DFT results

At the PET-OMat-S (machine-learned potential) level, SrScGa8 (C2/m) shows a Hill-averaged shear modulus G_H of 20.46 GPa, a Young's modulus (Voigt–Reuss–Hill average) of 54.61 GPa, a Poisson's ratio from the Hill-averaged bulk and shear moduli of 0.334, a v_L (polycrystal) of 3.821 km s⁻¹, a v_t (polycrystal) of 1.907 km s⁻¹ and a Θ_D (elastic) of 233.2 K.
According to Stillinger-Weber (force field), trigonal Cd2 S5 Se3 Zn6 (P3m1, No. 156) has a Hill-averaged shear modulus G_H of 33.37 GPa, a Young's modulus (Voigt–Reuss–Hill average) of 87.77 GPa, an elastic stiffness coefficient c11 of 124.7 GPa, an elastic stiffness coefficient c12 of 55.35 GPa, an elastic stiffness coefficient c13 of 54.32 GPa and an elastic stiffness coefficient c33 of 134.3 GPa.
In the lab, Mg (A3, P63/mmc) shows a Poisson's ratio of 0.291 (298 K). In the lab, Mg (hcp, P63/mmc) shows a shear modulus of 16.7 GPa (single crystal, minimum over crystal directions). In the lab, Mg (hexagonal, P63/mmc) shows a Young's modulus of 45 GPa. According to MACE-MPA-0 (machine-learned potential), fcc Mg has a Hill-averaged shear modulus G_H of 14.63 GPa, a Young's modulus (Voigt–Reuss–Hill average) of 38.46 GPa, an elastic stiffness coefficient c11 of 45.55 GPa, an elastic stiffness coefficient c12 of 29.07 GPa, an elastic stiffness coefficient c44 of 21.48 GPa and a Poisson's ratio from the Hill-averaged bulk and shear moduli of 0.315.
Experimentally, Si (Fd-3m) has a shear modulus of 66.5 GPa, a Young's modulus of 163 GPa, a Poisson's ratio of 0.27 (298 K), a microindentation hardness of 11.27 GPa and a longitudinal speed of sound of 8490 m/s (typical value). Experimentally, Si (cubic, Fd-3m) has a transverse speed of sound of 5.344 km/s (0 K). At the PBE level, R8 Si (R-3, No. 148) (remark: doubtful) shows a Hill-averaged shear modulus G_H of 63.19 GPa, a Young's modulus (Voigt–Reuss–Hill average) of 150.0 GPa, a Poisson's ratio from the Hill-averaged bulk and shear moduli of 0.187, an empirically estimated Vickers hardness of 9.542 GPa, a v_L (polycrystal) of 8.023 km s⁻¹ and a v_t (polycrystal) of 4.978 km s⁻¹.
According to PBE+D3(BJ), monoclinic Pt1 S2 Se2 Sn1 (Pm, No. 6) has a Hill-averaged shear modulus G_H of 28.56 GPa, a Young's modulus (Voigt–Reuss–Hill average) of 70.83 GPa and a Poisson's ratio from the Hill-averaged bulk and shear moduli of 0.240.
According to PET-MAD-S 1.6 (machine-learned potential), trigonal C1 Ge1 Sn2 (P3m1, No. 156) has a Hill-averaged shear modulus G_H of 38.80 GPa, a Young's modulus (Voigt–Reuss–Hill average) of 98.63 GPa, an elastic stiffness coefficient c11 of 117.8 GPa, an elastic stiffness coefficient c12 of 39.96 GPa, an elastic stiffness coefficient c13 of 43.40 GPa and an elastic stiffness coefficient c33 of 165.3 GPa.
Experiment gives In1 Te1 (I4/mcm) a Debye temperature of 169 K (single crystal, calorimetric, T^3 term of the specific heat). According to MACE-MPA-0 (machine-learned potential), orthorhombic In1 Te1 (Pnnm, No. 58) (remark: doubtful: it relaxed to a cell whose proportions differ from the given one's by over 8%) has a Hill-averaged shear modulus G_H of 10.03 GPa, a Young's modulus (Voigt–Reuss–Hill average) of 25.57 GPa, a Poisson's ratio from the Hill-averaged bulk and shear moduli of 0.275, a v_L (polycrystal) of 2.333 km s⁻¹, a v_t (polycrystal) of 1.300 km s⁻¹ and a Θ_D (elastic) of 133.1 K.
At the SevenNet-l3i5 (machine-learned potential) level, rhombohedral F6 P1 Rb1 (R-3, No. 148) shows a Hill-averaged shear modulus G_H of 5.10 GPa, a Young's modulus (Voigt–Reuss–Hill average) of 13.63 GPa, an elastic stiffness coefficient c11 of 21.35 GPa, an elastic stiffness coefficient c12 of 8.98 GPa, an elastic stiffness coefficient c13 of 8.32 GPa and an elastic stiffness coefficient c33 of 33.56 GPa.
According to Stillinger-Weber (force field), monoclinic Cd2 S7 Se1 Zn6 (Cm, No. 8) has a Hill-averaged shear modulus G_H of 33.39 GPa, a Young's modulus (Voigt–Reuss–Hill average) of 87.58 GPa, a Poisson's ratio from the Hill-averaged bulk and shear moduli of 0.311, a v_L (polycrystal) of 5.231 km s⁻¹, a v_t (polycrystal) of 2.738 km s⁻¹ and a Θ_D (elastic) of 328.2 K.
According to MACE-MPA-0 (machine-learned potential), ZrMoN2 (P-6m2) has a Hill-averaged shear modulus G_H of 55.10 GPa, a Young's modulus (Voigt–Reuss–Hill average) of 154.8 GPa, an elastic stiffness coefficient c11 of 340.3 GPa, an elastic stiffness coefficient c12 of 205.7 GPa, an elastic stiffness coefficient c13 of 235.6 GPa and an elastic stiffness coefficient c33 of 413.6 GPa.
At the Stillinger-Weber (force field) level, CdZn3S4 (P-43m) shows a Hill-averaged shear modulus G_H of 35.66 GPa, a Young's modulus (Voigt–Reuss–Hill average) of 93.91 GPa, an elastic stiffness coefficient c11 of 123.1 GPa, an elastic stiffness coefficient c12 of 66.62 GPa and an elastic stiffness coefficient c44 of 41.70 GPa.
According to SevenNet-l3i5 (machine-learned potential), rock-salt LaS (Fm-3m, No. 225) has a Hill-averaged shear modulus G_H of 29.59 GPa, a Young's modulus (Voigt–Reuss–Hill average) of 79.40 GPa, an elastic stiffness coefficient c11 of 183.7 GPa, an elastic stiffness coefficient c12 of 33.28 GPa, an elastic stiffness coefficient c44 of 13.97 GPa and a Poisson's ratio from the Hill-averaged bulk and shear moduli of 0.341.
At the PET-OMAD-S (machine-learned potential) level, cubic perovskite RbCdCl3 shows a Hill-averaged shear modulus G_H of 15.18 GPa, a Young's modulus (Voigt–Reuss–Hill average) of 39.83 GPa, an elastic stiffness coefficient c11 of 66.34 GPa, an elastic stiffness coefficient c12 of 19.68 GPa, an elastic stiffness coefficient c44 of 11.31 GPa and a Poisson's ratio from the Hill-averaged bulk and shear moduli of 0.312.
At the MACE-MPA-0 (machine-learned potential) level, Al5As4Sb (Cm) shows a Hill-averaged shear modulus G_H of 32.05 GPa, a Young's modulus (Voigt–Reuss–Hill average) of 84.09 GPa, a Poisson's ratio from the Hill-averaged bulk and shear moduli of 0.312, an empirically estimated Vickers hardness of 4.840 GPa, a v_L (polycrystal) of 5.566 km s⁻¹ and a v_t (polycrystal) of 2.911 km s⁻¹.
At the MACE-MPA-0 (machine-learned potential) level, tetragonal Co1 Fe1 Pd1 (I4mm, No. 107) (remark: doubtful: it relaxed to a cell whose proportions differ from the given one's by over 8%) shows a Hill-averaged shear modulus G_H of 57.44 GPa, a Young's modulus (Voigt–Reuss–Hill average) of 153.2 GPa, an elastic stiffness coefficient c11 of 243.6 GPa, an elastic stiffness coefficient c12 of 59.92 GPa, an elastic stiffness coefficient c13 of 148.1 GPa and an elastic stiffness coefficient c33 of 200.2 GPa.
At the PET-OMAD-S+D3(BJ) (machine-learned potential) level, InGaAl4N6 (Cm) shows a Hill-averaged shear modulus G_H of 94.15 GPa, a Young's modulus (Voigt–Reuss–Hill average) of 242.1 GPa, a Poisson's ratio from the Hill-averaged bulk and shear moduli of 0.286, an empirically estimated Vickers hardness of 14.22 GPa, a v_L (polycrystal) of 8.204 km s⁻¹ and a v_t (polycrystal) of 4.494 km s⁻¹.
At the PET-MAD-S 1.6 (machine-learned potential) level, monoclinic Ag5 Cu1 In2 (Pm, No. 6) shows a Hill-averaged shear modulus G_H of 27.19 GPa and a Young's modulus (Voigt–Reuss–Hill average) of 73.55 GPa.
At the PBEsol level, marcasite FeTe2 (Pnnm, No. 58) shows a Hill-averaged shear modulus G_H of 81.72 GPa, a Young's modulus (Voigt–Reuss–Hill average) of 196.8 GPa, a Poisson's ratio from the Hill-averaged bulk and shear moduli of 0.204, a v_L (polycrystal) of 5.102 km s⁻¹, a v_t (polycrystal) of 3.110 km s⁻¹ and a Θ_D (elastic) of 374.4 K.
According to MACE-MPA-0 (machine-learned potential), cubic Al1 Cu4 Ti3 (Im-3m, No. 229) has a Hill-averaged shear modulus G_H of 24.35 GPa, a Young's modulus (Voigt–Reuss–Hill average) of 68.24 GPa, an elastic stiffness coefficient c11 of 116.5 GPa, an elastic stiffness coefficient c12 of 114.2 GPa, an elastic stiffness coefficient c44 of 75.74 GPa and a Poisson's ratio from the Hill-averaged bulk and shear moduli of 0.401.
At the PET-MAD-S 1.6 (machine-learned potential) level, ScInN2 (C2/c) shows a Hill-averaged shear modulus G_H of 118.4 GPa, a Young's modulus (Voigt–Reuss–Hill average) of 294.9 GPa, a maximum zone-centre phonon frequency ω_max of the modelled cell of 611.7 1/cm and an energy relative to the C2/m ordering of -0.556 meV per atom.
According to MACE-MPA-0 (machine-learned potential), Lu2CdS4 (Fd-3m) has a Hill-averaged shear modulus G_H of 21.79 GPa, a Young's modulus (Voigt–Reuss–Hill average) of 58.86 GPa, an elastic stiffness coefficient c11 of 86.81 GPa, an elastic stiffness coefficient c12 of 54.90 GPa, an elastic stiffness coefficient c44 of 26.86 GPa and a Poisson's ratio from the Hill-averaged bulk and shear moduli of 0.350.
According to MACE-MPA-0 (machine-learned potential), rhombohedral In3 O6 Sc1 (R32, No. 155) has a Hill-averaged shear modulus G_H of 64.64 GPa, a Young's modulus (Voigt–Reuss–Hill average) of 170.5 GPa, a maximum zone-centre phonon frequency ω_max of the modelled cell of 604.3 1/cm, an energy relative to the R3 ordering of -3.716 meV per atom, a Poisson's ratio from the Hill-averaged bulk and shear moduli of 0.319 and a v_L (polycrystal) of 6.248 km s⁻¹.
According to PET-OMat-S (machine-learned potential), orthorhombic O4 Ta1 V1 (Pnc2, No. 30) has a Hill-averaged shear modulus G_H of 80.89 GPa, a Young's modulus (Voigt–Reuss–Hill average) of 212.8 GPa, a Poisson's ratio from the Hill-averaged bulk and shear moduli of 0.316, a v_L (polycrystal) of 6.464 km s⁻¹, a v_t (polycrystal) of 3.355 km s⁻¹ and a Θ_D (elastic) of 496.8 K.
At the PET-OMat-S (machine-learned potential) level, monoclinic Ge1 Hf1 Si3 V3 (Pm, No. 6) shows a Hill-averaged shear modulus G_H of 74.64 GPa and a Young's modulus (Voigt–Reuss–Hill average) of 193.3 GPa.
According to PET-OMat-S (machine-learned potential), orthorhombic P4 Ta3 V1 (Pmm2, No. 25) has a Hill-averaged shear modulus G_H of 119.8 GPa, a Young's modulus (Voigt–Reuss–Hill average) of 297.0 GPa, a Poisson's ratio from the Hill-averaged bulk and shear moduli of 0.239, a v_L (polycrystal) of 5.999 km s⁻¹, a v_t (polycrystal) of 3.513 km s⁻¹ and a Θ_D (elastic) of 466.7 K.
According to PET-OMat-S (machine-learned potential), orthorhombic Cd1 In8 Ni1 (C222, No. 21) has a Hill-averaged shear modulus G_H of 5.58 GPa, a Young's modulus (Voigt–Reuss–Hill average) of 15.99 GPa, a Poisson's ratio from the Hill-averaged bulk and shear moduli of 0.431, a v_L (polycrystal) of 2.559 km s⁻¹, a v_t (polycrystal) of 0.888 km s⁻¹ and a Θ_D (elastic) of 102.1 K.
According to MACE-MPA-0 (machine-learned potential), cubic Ba4 Se3 Te1 (Pm-3m, No. 221) has a Hill-averaged shear modulus G_H of 21.28 GPa, a Young's modulus (Voigt–Reuss–Hill average) of 53.18 GPa, an elastic stiffness coefficient c11 of 78.68 GPa, an elastic stiffness coefficient c12 of 13.75 GPa, an elastic stiffness coefficient c44 of 15.93 GPa and a Poisson's ratio from the Hill-averaged bulk and shear moduli of 0.250.
According to r2SCAN, chalcopyrite ZnGeAs2 has a Hill-averaged shear modulus G_H of 44.65 GPa, a Young's modulus (Voigt–Reuss–Hill average) of 110.8 GPa, an elastic stiffness coefficient c11 of 112.3 GPa, an elastic stiffness coefficient c12 of 50.17 GPa and an elastic stiffness coefficient c13 of 51.11 GPa.
At the PET-OMAD-S (machine-learned potential) level, tetragonal C2 Ta1 Ti1 (P4/mmm, No. 123) shows a Hill-averaged shear modulus G_H of 171.1 GPa, a Young's modulus (Voigt–Reuss–Hill average) of 423.9 GPa, an elastic stiffness coefficient c11 of 489.2 GPa, an elastic stiffness coefficient c12 of 217.1 GPa, an elastic stiffness coefficient c13 of 100.0 GPa and an elastic stiffness coefficient c33 of 623.8 GPa.
According to MACE-MPA-0 (machine-learned potential), rhombohedral C5 Ta2 V2 W1 (R-3m, No. 166) has a Hill-averaged shear modulus G_H of 169.2 GPa, a Young's modulus (Voigt–Reuss–Hill average) of 436.5 GPa, an elastic stiffness coefficient c11 of 563.8 GPa, an elastic stiffness coefficient c12 of 206.6 GPa, an elastic stiffness coefficient c13 of 266.2 GPa and an elastic stiffness coefficient c33 of 504.7 GPa.
At the PET-OMAD-S (machine-learned potential) level, trigonal Ga3 In2 N6 Sc1 (P3m1, No. 156) shows a Hill-averaged shear modulus G_H of 65.44 GPa, a Young's modulus (Voigt–Reuss–Hill average) of 171.7 GPa, an elastic stiffness coefficient c11 of 245.3 GPa, an elastic stiffness coefficient c12 of 109.9 GPa, an elastic stiffness coefficient c13 of 96.21 GPa and an elastic stiffness coefficient c33 of 276.2 GPa.
Experiment gives Cu2O (Pn-3m) a shear modulus of 10.35 GPa (Cu2O type, Hill average from single-crystal elastic constants, ultrasonic pulse), a Young's modulus of 30.12 GPa, a C11 of 121 GPa, a C12 of 105 GPa (cuprite, simple cubic, quoted earlier experiment), a C44 of 12.1 GPa (pulse-echo) and a Poisson's ratio of 0.453 (Cu2O type, 293 K, Hill average from single-crystal elastic constants, ultrasonic pulse). At the PBEsol level, cuprite (Cu2O) (remark: doubtful) shows a Hill-averaged shear modulus G_H of 4.16 GPa, a Young's modulus (Voigt–Reuss–Hill average) of 12.36 GPa, an elastic stiffness coefficient c11 of 159.6 GPa, an elastic stiffness coefficient c12 of 143.1 GPa, an elastic stiffness coefficient c44 of 2.53 GPa and a Poisson's ratio from the Hill-averaged bulk and shear moduli of 0.486.